First-principles data

[DFT (r2SCAN)] rhombohedral Sb (R-3m, rhombohedral), +2.25% (0001) biaxial strain: energy difference ΔE with respect to the unstrained lattice = 9.086 meV/atom, direction-averaged in-plane stress σ_ip (positive for tension) = 2.146 GPa
[PBE+D3(BJ)] WAsBr (P-6m2, hexagonal): a = 3.123 Å, unit-cell edge length c = 13.62 Å, D_calc = 9.778 g/cm³, average nearest-neighbor distance = 2.629 Å, minimum first-shell distance around As = 2.602 Å, first-shell As bond distance (max.) = 2.602 Å
[non-SCC DFTB (tight binding)] w-BN (P63mc), -2.4% biaxial strain in the (0001) plane (remark: without LO-TO splitting): top zone-centre optical mode = 1034 cm^-1 [measured: unstrained BN (hexagonal, AA' stacking, P63/mmc): highest zone-centre phonon 1367 cm⁻¹ (infrared spectroscopy)]
[DFT-PBE] Sn4P3 (R-3m, rhombohedral), +1.5% uniaxial strain parallel to [11-20]: mean lateral strain ε_lat = -0.422 %
[DFT-PBE] LiRu3Si2 (P6/mmm, hexagonal) (remark: doubtful: it includes the strain energy of another functional's geometry): heat of formation = -0.02 eV/atom
[DFT (LDA)] Ta2O5 (I4/mmm, tetragonal): heat of formation = -3.00 eV/atom [measured: Ta2O5 (β): formation enthalpy -489 kcal/mol, or -3.029 eV/atom (powder, 298.15 K, combustion bomb calorimetry)]
[DFT (LDA)] ZrSnCl6 (P-31m): electron effective mass = 2.14 m0
[revPBE] MgZn2S2Se (P3m1): m_h* (harmonic average over directions) = 0.387 m0, isotropic shear modulus μ (Hill approximation) = 25.24 GPa, VRH-averaged elastic modulus E = 65.81 GPa, elastic constant C11 = 96.63 GPa, elastic constant C12 = 38.85 GPa
[DFT (r2SCAN)] RuCoAg2 (Fm-3m, cubic): density of states N(E) averaged over approximately E_F ± 0.2 eV = 0.939 states/eV per atom, mean magnitude of the group velocity on the Fermi surface = 3.156 10⁵ m/s, spin polarization P close to the Fermi level = -71.74 %, highest spin magnetic moment among all atomic sites = 2.149 Bohr magnetons
[PET-MAD-S 1.6+D3(BJ) (machine-learned potential)] ordered In0.5Ga0.5Se, two-dimensional structure, ε_biax = +1.5% in plane: energy difference ΔE with respect to the unstrained lattice = 3.694 meV/atom, mean in-plane stress (σ_xx + σ_yy)/2 (negative in compression) = 1.166 N/m
[DFT-PBEsol] 312 MAX phase Ti3C2Ge, -1.5% (0001) biaxial strain (remark: without LO-TO splitting): top zone-centre optical mode = 695 cm^-1 [measured: unstrained Ti3C2Ge (P63/mmc): highest zone-centre phonon 664 cm⁻¹ (highest Raman-active mode, A1g, Raman spectroscopy)]
[PET-OMat-S+D3(BJ) (machine-learned potential)] ordered Hf0.75Ti0.25O2 (P-43m, cubic): V/N = 10.7 A^3/atom
[DFT-PBEsol] GaInO3 (R32, rhombohedral), +0.75% uniaxial strain parallel to [0001]: energy difference ΔE with respect to the unstrained lattice = 0.317 meV/atom, uniaxial stress (+ tensile, − compressive) = 1.489 GPa
[DFT-PBEsol] Mg5ZnO6 (C2/m), +2.4% biaxial strain in the (001) plane, other dimensions held: electron effective mass = 0.31 m0
[PET-OMAD-S (machine-learned potential)] fluorite-type PtAl2 (Fm-3m, cubic): lowest zone-center optical phonon frequency (negative if imaginary) = 239.6 cm^-1
[DFT (r2SCAN)] Cd2HgTe3 (I-4m2, tetragonal): V/N = 35.4 A^3/atom